We ran the Hubbard-I limit (on PBEsol, with multiplets scaled to measurement) on tetragonal CeB2C2 (P4/mbm) and found that its f ion's valence in the Hubbard-I limit is 3 and its energy to bring an electron from the filled bands into the f shell, in the Hubbard-I limit is 4.1 eV.

We ran r²SCAN on hexagonal PtHf6As2 (P-6) and found that its volume is 19.4 Å³ per atom.

When orthorhombic CdBiTlTe3 (Cmcm) is calculated with r²SCAN+rVV10, the density is 7.63 g/cm³, the energy above competing phases is 35 meV/atom and the cohesive energy is 2.66 eV/atom.

We ran r²SCAN on monoclinic Hg3Tl2Te4 (C2/c) and found that its computed band gap is 1.15 eV. In the lab, it shows an optical gap of 0.9 eV (at an unstated temperature).

When geversite (platinum diantimonide) is calculated with GGA-PBE, the volume is 23.5 Å³ per atom. In the lab, it shows a volume of 22.28 Å³/atom (diffraction).

When orthorhombic chromium ferrite (Imma) is calculated with r²SCAN, the volume is 10.4 Å³ per atom.

We ran r²SCAN on monoclinic FeMnSi2N4 (P21) and found that its density is 4.40 g/cm³, its energy above competing phases is 36 meV/atom and its cohesive energy is 5.43 eV/atom.

When tetragonal Pb2Pd2Sr (I4/mmm) is calculated with r²SCAN, the density is 9.16 g/cm³, the cohesive energy is 3.65 eV/atom and the states at Fermi level is 0.545 per eV per atom.

We ran r²SCAN on tetragonal AuCsBr3 perovskite and found that its density is 5.41 g/cm³, its energy above competing phases is -46 meV/atom and its cohesive energy is 2.66 eV/atom.

When ScCuC (F-43m) is calculated with r²SCAN, the density is 5.40 g/cm³, the energy above competing phases is 187 meV/atom and the cohesive energy is 5.40 eV/atom.

We ran r²SCAN+D4 on NH4Br3 (Pnma) and found that its density is 3.15 g/cm³ and its energy above competing phases is -21 meV/atom.

We ran r²SCAN+U on cubic MnNiBa2O6 (Fm-3m) and found that its volume is 12.5 Å³ per atom.